First-principles data

Compound & Symmetry & System & Method & Remark & Result & experiment \\
\hline
gaseous Mo(CO)4(PH3) & - & name: tetracarbonyl(phosphine)molybdenum & binary-encounter-Bethe (BEB) theory on Hartree-Fock orbitals with an ωB97M-V threshold & not checked against measurements; Hartree-Fock's electronic state may differ from DFT's & peak total electron-impact ionization cross section 20.8 Å²; electron energy at the peak of the ionization cross section 80 eV & - \\
dissociative ionization of gaseous RuH(CO)₃ by electron impact to give RuH(CO)₂ + CO⁺ + 2 e⁻ & - & - & CCSD(T)//ωB97X-D3(BJ) & not checked against measurements & thermochemical threshold energy at 0 K 15.56 eV & - \\
tetragonal (P42/nmc) HfO2 with Al on 12.5% of the cation sites and compensating vacancies on 3.12% of the O sites, with the dopants filling adjacent cation planes in turn, normal to the polar phase's a axis & - & stress-free, Hf28Al4O62 cell & PBEsol & not checked against measurements; the tetragonal cell is distorted, and is tetragonal only on average & shortest edge of the pseudocubic cell 5.009 Å; middle edge of the pseudocubic cell 5.057 Å; longest edge of the pseudocubic cell 5.127 Å & - \\
O_ad on acac/Ru(0001) with an acac areal density of 2.5 nm⁻² & - & 1.59 nm² cell, acac: acetylacetonate & rev-vdW-DF2 & this method missed its lab check on clean surfaces & formation energy (against H2O(g) and H2(g)) -0.57 eV & - \\
the aqueous cleavage of the Si-C bond of Si(OH)3-CH=CH2 (a cluster model of a low-k film, as made or after a plasma) by acid hydrolysis with H3O⁺ & - & 3 further explicit waters, etchant at 1 mol/L, direct path with no adduct & ωB97M-V/SMD//B3LYP-D4 & this method missed its lab check; probably too high, as the hydronium must stay beside the bond & Gibbs energy barrier at 25 °C (largest rise from the reactants or any minimum reached first) 139.2 kJ/mol; log10 of the Eyring rate per bond in s⁻¹ (25 °C, 1 mol/L of etchant) -11.6; log10 of the second-order Eyring rate constant per bond in L mol⁻¹ s⁻¹ (25 °C, dilute limit) -11.6 & - \\
C54 TiSi2 & Fddd & B migration by the vacancy mechanism, path: the lowest for long-range travel along one line, on Si's site, paired with a vacancy of Si & PBEsol & a rival form or path lies close; not checked against measurements & migration volume (positive if pressure raises the barrier) -0.6 Å³; slope of the migration barrier with tensile biaxial strain in the (001) plane 12 meV/%; slope of the migration barrier with tensile strain under uniaxial stress along [100] -10 meV/% & - \\
a rearranged form of bare β-Ga2O3(010), after adsorbing 7.3 HBr per nm² & - & 1.37 nm² cell & rev-vdW-DF2//r2SCAN+rVV10 & a rebuilt layer, which a real surface needn't reach & shift of the vacuum level from the unmodified surface (against the potential deep in the slab) 0.28 eV & - \\
pristine tungsten (110) surface & - & one impact of a neutral 50 eV Ar atom, incident along the normal, aimed at a point 0.1 Å from the highest W atom, on a line that passes 0.10 Å from W at the top and 1.48 Å from W 2.1 Å below the top, slab at 0 K, depths below the host's highest atom, negative above it & r2SCAN molecular dynamics & one trajectory, not a mean & kinetic energy of the slab (at 391.3 fs) 6.08 eV & - \\
near-interfacial V_O in an amorphous Al₂O₃/InGa₃Zn₂O₈ bilayer, both layers amorphous & - & 0.8 Å into the amorphous InGa3Zn2O8 from interface 2, total charge +1, reaction: H in the O vacancy → the vacancy + H on a nearby anion & r2SCAN & one path at one site in one model; only H's modes are counted; not checked against measurements & zero-point correction to the forward barrier (with hydrogen) -0.045 eV; zero-point correction to the forward barrier (with deuterium) -0.032 eV; zero-point correction to the reverse barrier (with hydrogen) -0.167 eV; zero-point correction to the reverse barrier (with deuterium) -0.118 eV; zero-point correction to the reaction energy (with hydrogen) 0.122 eV; zero-point correction to the reaction energy (with deuterium) 0.086 eV & - \\
MgO (magnesium oxide) & Fm3̄m & Na dopant on a Mg site, in its lowest form at each charge & HSE06 & the supercell may bias an open shell's anisotropy; not checked against measurements & lowest principal value of the elastic dipole (positive if it expands the crystal) (charge 0) 4.8 eV; middle principal value of the elastic dipole (positive if it expands the crystal) (charge 0) 6.1 eV; highest principal value of the elastic dipole (positive if it expands the crystal) (charge 0) 7.1 eV & - \\
diamond cubic Si & Fd-3m & O on Si's site, in its lowest form at each charge & r2SCAN & - & lowest principal value of the elastic dipole (positive if it expands the crystal) (charge 0) -14.2 eV; middle principal value of the elastic dipole (positive if it expands the crystal) (charge 0) -13.4 eV; highest principal value of the elastic dipole (positive if it expands the crystal) (charge 0) 3.6 eV & - \\
AlH(CH₃)₂Br* fragmentation step giving AlH(CH₃)Br* + CH₃* on an Al₃Sc(111) slab with an Al/Sc mixed termination & - & - & r2SCAN+rVV10//rev-vdW-DF2 & this method puts whole depositions too far uphill & reaction energy (each species adsorbed separately) -0.08 eV & - \\
clean tantalum (110) surface & - & reaction RuCp2 → Ru(C5H5)* + C5H5* (dissociative adsorption), 1.23 nm² cell & rev-vdW-DF2//r2SCAN+rVV10 & not checked against measurements & reaction energy (from the separated reactants to the product) -4.33 eV; reaction energy (from the separated reactants to the product, at the best site found) -4.45 eV & - \\
the gas-phase reaction CH3CH(CH3)NCHCHNH → CH3CHCH3 + NHCHCHN & - & - & rev-vdW-DF2//PBE0-D3(BJ) & not checked against measurements & reaction enthalpy at 298 K 316.3 kJ/mol & - \\
neutral complex [La(HO₂)₃(H₂O)₃] in water & - & roughly tricapped trigonal prismatic, singlet, ligand bound by 3 O and 3 OH, protonated at coordinated O ×3; ligand, in any protonation state: peroxide & ωB97M-V/SMD//B3LYP-D4 with no outer waters & - & HOMO energy -9.082 eV; LUMO energy (may be a diffuse state) 0.492 eV; continuum solvation energy -293.6 kJ/mol; dipole moment 13.04 D & - \\
zincite (zinc oxide) & - & pair made of a Si dopant on a Zn site and a missing Zn atom, charge +2, spin 1, about Cs symmetry, nucleus: Zn with 4 O at 1.94 to 2.00 Å, 2.0 Å from the atom with the most spin, mean of 2 alike, the lower in isotropic coupling's size of 2 such & DD-PBE0 on HSE06 geometries & - & quadrupole coupling eQVzz/h of ⁶⁷Zn 15.9 MHz; net spin on the atom (in its Voronoi cell) 0.007 electrons & - \\
aqueous [CeF5(H2O)2]⁻ & - & pentagonal bipyramidal, singlet & ωB97M-V/SMD//B3LYP-D4 with no outer waters & - & intrinsic atomic orbital charge on Ce 1.34 e; mean intrinsic atomic orbital charge per F ligand -0.53 e; mean intrinsic atomic orbital charge per water ligand 0.15 e; intrinsic atomic orbital charge on the most positive H 0.425 e & - \\
wurtzite-type AlN with magnesium substituted on 8.33% and titanium on 8.33% of the cation sites & - & (0001) film at +3% biaxial strain, one quasi-random Al40Mg4Ti4N48 cell & r2SCAN & not checked against measurements & longitudinal sound speed along c at open circuit 9.46 km/s & - \\
gas-phase reaction GeCl3(NHiPr) → GeCl3(NH2) + propene & - & - & transition-state theory on PBE0-D3(BJ) & not checked against measurements & log10 of the high-pressure rate constant in s⁻¹ (200 °C) -17.1; log10 of the high-pressure rate constant in s⁻¹ (300 °C) -11.7; log10 of the high-pressure rate constant in s⁻¹ (400 °C) -7.9 & - \\
Si in place of Al at the RuAl(110) / TiN(111) (Ti-terminated) coincidence interface & - & one solute atom per 1.64 nm², matched at 13:21 surface cells, rotated by 11.3°, TiN strained by 1.7% and -1.2% & PBEsol & the same calculation in r2SCAN missed its lab check; an idealized interface, with no sites tried inside the TiN; the conductor would break within itself first & Rice-Wang change in the work of separation per solute atom (negative if embrittling) (solute on the RuAl fracture surface) 0.20 eV & - \\
monoclinic (P21/c) HfO2 with Si on 6.25% of the cation sites & - & clamped to the polar phase's (111) plane at +3% biaxial strain, in its own lowest orientation, one quasi-random Hf30Si2O64 cell & PBEsol & not checked against measurements & computed band gap (counting any defect levels) 3.90 eV & - \\
amorphous indium gallium zinc oxide with an atomic ratio of In:Ga:Zn = 3:2:1 & - & O atom (bonded to 3 In and 1 Ga at 1.92 to 2.44 Å), defect-free, quenched sample 1 & r2SCAN & such values missed their lab check; a learned potential made the glass & quadrupole coupling C_Q of ¹⁷O 3.17 MHz; field-gradient asymmetry η 0.21 & - \\
α-cristobalite SiO2(101) with 4.9 single silanols per nm² & - & etch step (*CH2)(*O)2SiF + CH3F(g) → (*O)2SiF2 + *CH2(CH3) (CH3F breaking the Si-C back bond; CH2 in place of one of the site's O neighbours), 1.63 nm² cell & ωB97M-V//r2SCAN+rVV10 with a CCSD(T) cluster correction & not checked against measurements; the product probably lies well above its usual form & reaction energy (from the separated reactants to the product) -1.10 eV & - \\
4H-silicon carbide & P6₃mc & pair made of a N dopant on a C site and H at an interstitial site, on the quasi-cubic site of C, net spin 1 μB at charge +1 and 0 μB at charge 0 & HSE06 & one charge is never the lowest (negative U); such energies were too low in their lab check & vertical emission energy if radiative (electron capture at charge +1) 1.79 eV; vertical photoionization energy (hole release from charge +1) 1.35 eV & - \\
amorphous indium gallium oxide with an atomic In:Ga ratio of 1:1 & - & O atom (bonded to 1 In and 2 Ga; 3.60 Å from the defect) at interstitial H (charge +1; as a hydroxyl; nearest metals Ga at 2.5 Å, Ga at 2.7 Å, In at 2.7 Å, In at 2.7 Å and Ga at 2.8 Å) & r2SCAN & not checked against measurements; a learned potential made the glass; without the cell's charged background, about 0.2 eV higher per unit of positive charge; with the core hole its sign may differ & initial-state O 1s binding-energy shift (relative to its element's mean in the defect-free film) -0.35 eV; initial-state O 1s binding-energy shift (relative to the same atom without the defect) 0.14 eV & - \\
Co3B & Pnma & - & r2SCAN+rVV10//rev-vdW-DF2 & only collinear orders in a small cell were searched & net magnetic moment per formula unit 4.26 μB; largest atomic moment 1.45 μB & ordered moment 1.116 μB (for Co, saturation magnetization) \\
gaseous MoF2Cl2⁻ & - & quartet, anion of: dichlorodifluoromolybdenum & PBE0-D3(BJ)//ωB97X-D3(BJ) & the doublet is spin-contaminated, so the true gap may differ much & electronic energy of the doublet relative to the quartet 0.54 eV & - \\
wurtzite Zn0.67Mg0.33O with Y on 8.33% of the cation sites and compensating vacancies on 4.17% of the cation sites & - & stress-free, one quasi-random Zn26Mg16Y4O48 cell, single domain & HSE06 & the same calculation in r2SCAN+rVV10 missed its lab check & piezoelectric constant d33 18.3 pm/V; piezoelectric constant d31 -8.6 pm/V; piezoelectric constant d15 -12.3 pm/V; piezoelectric constant d33,f of a clamped film (along c) 8.50 pm/V & - \\
amorphous indium gallium zinc oxide with an atomic ratio of In:Ga:Zn = 2:1:1 & - & O atom (bonded to 3 In and 1 Ga; 2.62 Å from the defect) at interstitial H (charge +1; as a hydroxyl; nearest metals Zn at 2.2 Å, Ga at 2.4 Å, Zn at 2.4 Å, In at 2.6 Å and In at 2.8 Å) & HSE06 on r2SCAN geometries & such values missed their lab check; a learned potential made the glass & quadrupole coupling C_Q of ¹⁷O -2.15 MHz & - \\
substitutional defect S_Te in an unsupported 2H-MoTe₂ sheet one monolayer thick & - & - & HSE06 & such sites, shapes and spins missed their lab check & net spin moment (charge 0) 0.0 μB; distance from the S atom to its nearest neighbour, Mo (charge 0) 2.39 Å; Bader charge of the S atom (charge 0) -0.81 e & - \\
amorphous In-Ga-Zn oxide (In:Ga:Zn = 1:3:2) & - & Zn atom (neighbours O at 1.96, 1.96, 2.11 and 2.28 Å; nearest metal Zn at 2.74 Å; 1.66 Å from the defect) at an O vacancy (charge +1; the missing O was bonded to 1 In, 1 Ga and 1 Zn; nearest metals Zn at 1.7 Å, Ga at 1.9 Å, In at 2.6 Å, Ga at 3.0 Å and Ga at 3.0 Å) & LAK on r2SCAN geometries & not checked against measurements; a learned potential made the glass; the isotropic part lacks core polarization; this form is never the stable one in HSE06 & isotropic ⁶⁷Zn hyperfine coupling 135 MHz; principal ⁶⁷Zn hyperfine value (smallest in size) 128 MHz; principal ⁶⁷Zn hyperfine value (middle in size) 131 MHz; principal ⁶⁷Zn hyperfine value (largest in size) 147 MHz & - \\
ZrCl₂Br⁺ → Cl⁺ + ZrClBr in the gas phase & - & - & ωB97M-V//ωB97X-D3(BJ) & not checked against measurements & dissociation energy at 0 K 10.40 eV & - \\